{"formula": "cubic TaCu2In", "sg": "Fm-3m, #225", "case": "(110) plane strained biaxially by +1%", "xc": "HSE06", "lowest zone-centre optic mode frequency (negative when imaginary) [1/cm]": 133.8}
{"formula": "orthorhombic Ni2Fe3", "sg": "Immm, #71", "xc": "MEAM (force field)", "average volume per atom [Å3/atom]": 11.6}
{"formula": "C40 TaGe2", "xc": "HSE06", "density of states N(E) averaged over approximately EF ± 0.2 eV [states/eV per atom]": 0.320}
{"formula": "TiPtSi", "sg": "F-43m", "case": "at 4 GPa", "xc": "HSE06", "theoretical electronic band gap [eV]": 1.65}
{"formula": "tetragonal TaPd2Ni", "sg": "P4/mmm, #123", "case": "(001) plane strained biaxially by -3.6%", "xc": "HSE06", "magnetic moment [μ_B/atom]": 0.25}
{"formula": "In3Ga2P4Sb", "sg": "Cm", "xc": "r²SCANh", "theoretical electronic band gap [eV]": 1.34}
{"formula": "Mo2CuGa", "sg": "Pmmm", "xc": "HSE06", "density of states N(E) averaged over approximately EF ± 0.2 eV [states/eV per atom]": 0.384, "mean magnitude of the group velocity on the Fermi surface [10⁵ m/s]": 6.384}
{"formula": "orthorhombic ZnV2O6", "sg": "Amm2, #38", "experiment": "ZnV2O6 (C2/m): band gap = 2.09 eV (powder, diffuse reflectance)", "xc": "HSEsol", "theoretical electronic band gap [eV]": 3.21}